First-principles data

According to PBE+U, Sr3MnIrO6 in R-3c has a lattice parameter a of 9.725 angstrom and a c lattice constant of 11.41 angstrom. According to DFT (PBE), Na6SbBi in P-6m2 (+0.5% uniaxial strain along [1-100]) has a lattice parameter a of 5.443 angstrom, a c lattice constant of 9.647 angstrom, a ρ_calc of 3.156 g cm⁻³, a mean NN distance of 3.158 angstrom, a shortest Na–neighbor distance in the first coordination shell of 3.134 angstrom and a distance from sodium to the furthest atom in its first coordination sphere of 3.558 angstrom. At the PBE+U level, Ca3CoNiO6 in R-3c shows a lattice parameter a of 9.117 angstrom and a c lattice constant of 10.56 angstrom. According to DFT (PBE), LiBiGe2O6 in P4/mmm has a lattice parameter a of 3.773 angstrom, a c lattice constant of 7.675 angstrom, a ρ_calc of 6.946 g cm⁻³, a mean NN distance of 2.035 angstrom, a shortest Ge–neighbor distance in the first coordination shell of 1.820 angstrom and a distance from germanium to the furthest atom in its first coordination sphere of 2.018 angstrom. According to DFT (PBEsol), ordered In0.75Ga0.25N in Pm, #6 (+1.6% uniaxial strain along [010]) has a lattice parameter a of 5.568 angstrom, a lattice constant b of 3.495 angstrom, a c lattice constant of 5.954 angstrom, a ρ_calc of 6.739 g cm⁻³, a mean NN distance of 2.053 angstrom and a shortest In–neighbor distance in the first coordination shell of 2.126 angstrom. At the DFT (PBE) level, AlIn2As3 in I-4m2, #119 (-3.6% biaxial strain in the (110) plane) shows a lattice parameter a of 4.263 angstrom, a c lattice constant of 17.46 angstrom, a ρ_calc of 5.051 g cm⁻³, a mean NN distance of 2.557 angstrom, a shortest In–neighbor distance in the first coordination shell of 2.625 angstrom and a distance from indium to the furthest atom in its first coordination sphere of 2.635 angstrom. At the DFT (PBEsol) level, MnTe in P63/mmc, #194 shows a lattice parameter a of 3.971 angstrom, a c lattice constant of 6.190 angstrom, a ρ_calc of 7.172 g cm⁻³, a mean NN distance of 2.766 angstrom, a shortest Mn–neighbor distance in the first coordination shell of 2.766 angstrom and a distance from manganese to the furthest atom in its first coordination sphere of 3.095 angstrom. In experiments on it, a = 4.12, c = 6.69 Å (NiAs type). In experiments on MnTe (α, NiAs type, P63/mmc), the density is 6.08 g/cm³ (293 K, X-ray unit cell volume). At the DFT (PBEsol) level, YInAlN3 in I4mm (at 5 GPa) shows a lattice parameter a of 3.265 angstrom, a c lattice constant of 13.20 angstrom, a ρ_calc of 6.436 g cm⁻³, a mean NN distance of 2.081 angstrom, a shortest In–neighbor distance in the first coordination shell of 2.116 angstrom and a distance from indium to the furthest atom in its first coordination sphere of 2.433 angstrom. According to DFT (PBE), Al7SrBaGe in P4mm, #99 (+3% biaxial strain in the (001) plane) has a lattice parameter a of 4.709 angstrom, a c lattice constant of 10.77 angstrom, a ρ_calc of 3.382 g cm⁻³, a mean NN distance of 2.852 angstrom, a shortest Sr–neighbor distance in the first coordination shell of 3.534 angstrom and a distance from strontium to the furthest atom in its first coordination sphere of 3.577 angstrom. According to DFT (PBE), Si6GeC5 in P31m (-1% biaxial strain in the (0001) plane) has a lattice parameter a of 5.541 angstrom, a c lattice constant of 5.326 angstrom, a ρ_calc of 3.532 g cm⁻³, a mean NN distance of 1.941 angstrom, a shortest Ge–neighbor distance in the first coordination shell of 2.261 angstrom and a distance from germanium to the furthest atom in its first coordination sphere of 2.290 angstrom. At the DFT (PBEsol) level, BaFe2OS2 in Pmmn shows a lattice parameter a of 3.863 angstrom, a lattice constant b of 9.447 angstrom, a c lattice constant of 6.469 angstrom, a ρ_calc of 4.630 g cm⁻³ and a mean NN distance of 2.149 angstrom. Measurements on BaFe2OS2 (Pmmn) find a = 4.004, b = 9.573, c = 6.476 Å (293 K, neutron powder diffraction, on the paper's own axes). According to DFT (PBE), Si2CGe in Cm, #8 (-1.2% biaxial strain in the (010) plane) has a lattice parameter a of 11.38 angstrom, a lattice constant b of 3.471 angstrom, a c lattice constant of 6.173 angstrom, a ρ_calc of 3.890 g cm⁻³, a mean NN distance of 2.029 angstrom and a shortest C–neighbor distance in the first coordination shell of 1.904 angstrom. At the DFT (PBEsol) level, Ti8LiO13 in R-3, #148 (at 2 GPa) shows a lattice parameter a of 7.640 angstrom, a c lattice constant of 13.84 angstrom, a ρ_calc of 4.256 g cm⁻³, a mean NN distance of 1.969 angstrom, a shortest Li–neighbor distance in the first coordination shell of 2.734 angstrom and a distance from lithium to the furthest atom in its first coordination sphere of 3.440 angstrom. According to PBE+D3(BJ), BiIn2SbTe6 in R3m (-2% biaxial strain in the (001) plane) has a lattice parameter a of 4.225 angstrom, a c lattice constant of 60.09 angstrom, a ρ_calc of 7.113 g cm⁻³, a mean NN distance of 2.977 angstrom, a shortest In–neighbor distance in the first coordination shell of 2.890 angstrom and a distance from indium to the furthest atom in its first coordination sphere of 3.091 angstrom. According to DFT (PBEsol), zinc-blende GaAs has a lattice parameter a of 5.660 angstrom, a ρ_calc of 5.297 g cm⁻³, a mean NN distance of 2.451 angstrom, a shortest As–neighbor distance in the first coordination shell of 2.451 angstrom and a distance from arsenic to the furthest atom in its first coordination sphere of 2.451 angstrom. Measurements on it find a = 5.653 Å (zincblende, 300 K) and a density of 5.32 g/cm³ (semi-insulating). According to DFT (PBEsol), ordered ZnSe0.5Te0.5 in R3m, #160 has a lattice parameter a of 4.145 angstrom, a c lattice constant of 20.29 angstrom, a ρ_calc of 5.568 g cm⁻³ and a mean NN distance of 2.490 angstrom. At the DFT (PBE) level, MnFeNi2P2 in Pmn21 (-2% uniaxial strain along [100]) shows a lattice parameter a of 3.424 angstrom, a lattice constant b of 5.727 angstrom, a c lattice constant of 6.776 angstrom, a ρ_calc of 7.252 g cm⁻³, a mean NN distance of 2.224 angstrom and a shortest Mn–neighbor distance in the first coordination shell of 2.308 angstrom. At the DFT (PBEsol) level, Ga2Ir2Y3Sb2 in C2/m, #12 (+1% uniaxial strain along [001]) shows a lattice parameter a of 10.61 angstrom, a lattice constant b of 4.460 angstrom, a c lattice constant of 8.999 angstrom, a ρ_calc of 9.329 g cm⁻³, a mean NN distance of 2.686 angstrom and a shortest Ga–neighbor distance in the first coordination shell of 2.517 angstrom. At the DFT (PBEsol) level, beta-V2N in P-31m (+0.5% uniaxial strain along [11-20]) shows a lattice parameter a of 4.867 angstrom, a c lattice constant of 4.503 angstrom, a ρ_calc of 6.230 g cm⁻³, a mean NN distance of 1.978 angstrom, a shortest N–neighbor distance in the first coordination shell of 1.976 angstrom and a distance from nitrogen to the furthest atom in its first coordination sphere of 1.982 angstrom. Experimentally, unstrained V2N (P-31m) has a density of 5.99 g/cm³. Experimentally, unstrained V2N (β, P-31m) has a = 4.917, c = 4.568 Å. According to DFT (PBE), CsO3Cl in Pmn21 (+4.5% biaxial strain in the (100) plane) has a lattice parameter a of 6.350 angstrom, a lattice constant b of 4.921 angstrom, a c lattice constant of 7.210 angstrom, a ρ_calc of 3.189 g cm⁻³, a mean NN distance of 1.857 angstrom and a shortest Cl–neighbor distance in the first coordination shell of 1.509 angstrom. In the lab, unstrained CsO3Cl (hexagonal, R3m) shows a density of 3.57 g/cm³ (298 K). At the DFT (PBE) level, CuYLaO4 in Aem2, #39 shows a lattice parameter a of 5.609 angstrom, a lattice constant b of 5.249 angstrom, a c lattice constant of 12.65 angstrom, a ρ_calc of 6.337 g cm⁻³, a mean NN distance of 2.096 angstrom and a shortest La–neighbor distance in the first coordination shell of 2.243 angstrom. At the rev-vdW-DF2 level, WFeS3Se in P3m1, #156 (at 1 GPa) shows a lattice parameter a of 3.214 angstrom, a c lattice constant of 11.56 angstrom, a ρ_calc of 6.657 g cm⁻³, a mean NN distance of 2.367 angstrom, a shortest Fe–neighbor distance in the first coordination shell of 2.267 angstrom and a distance from iron to the furthest atom in its first coordination sphere of 2.268 angstrom. According to DFT (PBE), CuCo in P-6m2, #187 has a lattice parameter a of 2.499 angstrom, a c lattice constant of 4.257 angstrom, a ρ_calc of 8.834 g cm⁻³ and a mean NN distance of 2.499 angstrom. According to DFT (PBE), cubic Cu2S has a lattice parameter a of 5.581 angstrom, a ρ_calc of 6.082 g cm⁻³ and a mean NN distance of 2.417 angstrom. In experiments on it, a = 5.725 Å (high digenite, cubic) and the density is 5.6 g/cm³ (β, cubic CaF2 type).